DFT (PBEsol) run on trigonal ordered Cd0.5Hg0.5S0.5Se0.5 (space group P3m1), -1.6% uniaxial strain along [0001] (remark: without LO-TO splitting) finished: top zone-centre optical mode = 261 cm-1
DFT (PBEsol) run on rhombohedral MgInAlO4 (space group R3m), +2.4% uniaxial strain along [0001] finished: electron effective mass = 0.30 m_0
PBE+D3 run on cubic ordered AlSb0.25As0.75 (space group P-43m) finished: electron effective mass = 0.15 m_0
DFT (PBE) run on hexagonal ordered InGa0.5Al0.5O3 (space group P-6m2), -1.5% biaxial strain in the (0001) plane finished: lowest zone-center optical phonon frequency (negative if imaginary) = 84.41 cm-1, average high-frequency dielectric constant = 4.222, long-wavelength index of refraction (isotropic average) = 2.055, extraordinary minus ordinary refractive index = -0.012
MACE-MPA-0+D3(BJ) (machine-learned potential) run on cristobalite-type BPO4 (space group I-4), +0.8% biaxial strain in the (001) plane finished: strain energy = 0.299 meV per atom, ⟨σ∥⟩ (tension positive) = 0.562 GPa
DFT (PBEsol) run on monoclinic ordered Zr0.5Ti0.5GeSi (space group C2), +1% biaxial strain in the (001) plane finished: density of states within about 0.2 eV of the Fermi energy = 0.353 states/eV per atom, strain energy = 2.644 meV per atom, ⟨σ∥⟩ (tension positive) = 2.712 GPa
optB88-vdW run on hexagonal ordered TiSi0.5Ge0.5 (space group P-6m2), -1.6% biaxial strain in the (0001) plane (remark: without LO-TO splitting) finished: top zone-centre optical mode = 395 cm-1
DFT (PBEsol) run on orthorhombic ordered Si0.1Ge0.9 (space group Imm2), -1% biaxial strain in the (100) plane finished: strain energy = 2.393 meV per atom, ⟨σ∥⟩ (tension positive) = -1.681 GPa
DFT (PBE) run on GeSSe, sheet, -1.5% biaxial strain in its plane (remark: doubtful) finished: VBM depth below vacuum = 5.84 eV
WC run on BaSnSTe (space group Pmm2) finished: calculated band gap Eg = 0.00 eV
DFT (PBEsol) run on rhombohedral ordered YIn0.5Ga0.5O3 (space group R3), +3% shear strain between [1-100] and [0001] finished: strain energy = 2.253 meV per atom, shearing stress = 1.829 GPa
DFT (PBE) run on rhombohedral ZrTi2Ni9 (space group R-3m) finished: magnetization M = 0.00 μB per atom
DFT (r2SCAN) run on Cu2InAlSe4 (space group I-4) (remark: doubtful: it includes the strain energy of another functional's geometry) finished: formation energy per atom = -0.65 eV per atom
DFT (PBE) run on cubic La4Al3FeO12 (space group Im-3m), +1.2% biaxial strain in the (001) plane (remark: doubtful) finished: atomic volume = 11.2 Å³ per atom
DFT (PBEsol) run on SiGe (space group Cm) finished: G_Hill = 55.69 GPa, isotropic Young's modulus in the Voigt–Reuss–Hill (VRH) scheme = 136.2 GPa
DFT (PBEsol) run on monoclinic GeAs2S2Te2 (space group Cm) (remark: doubtful: the gap is so narrow that the bands may be crossed or inverted) finished: calculated band gap Eg = 0.04 eV
PET-OMAD-S (machine-learned potential) run on hexagonal titanium(II) selenide (space group P6_3/mmc) finished: atomic volume = 16.5 Å³ per atom [measured: volume = 17.06 Å³/atom (diffraction)]
SCAN run on orthorhombic Hf2ZrNbO8 (space group Pmm2) finished: atomic volume = 10.9 Å³ per atom
PET-OMAD-S+D3(BJ) (machine-learned potential) run on ZrPtS4 (space group C2/m), +1.6% uniaxial strain along [001] finished: atomic volume = 18.7 Å³ per atom
DFT (PBE) run on tetragonal ditantalum silicide (space group I4/mcm) finished: density of states within about 0.2 eV of the Fermi energy = 0.567 states/eV per atom
vdW-DF-cx run on HfZrSe2Te2 (space group P2/m), +2.4% uniaxial strain along [001] finished: calculated band gap Eg = 0.00 eV
PW91 run on trigonal VNbCN (space group P3m1) finished: calculated band gap Eg = 0.00 eV
DFT (PBE) run on Ga2AlPAs2 (space group P3m1) finished: atomic volume = 22.9 Å³ per atom
SCAN run on trigonal PbCdSSe (space group P3m1), +1% uniaxial strain along [11-20] (remark: doubtful) finished: electron effective mass = 0.28 m_0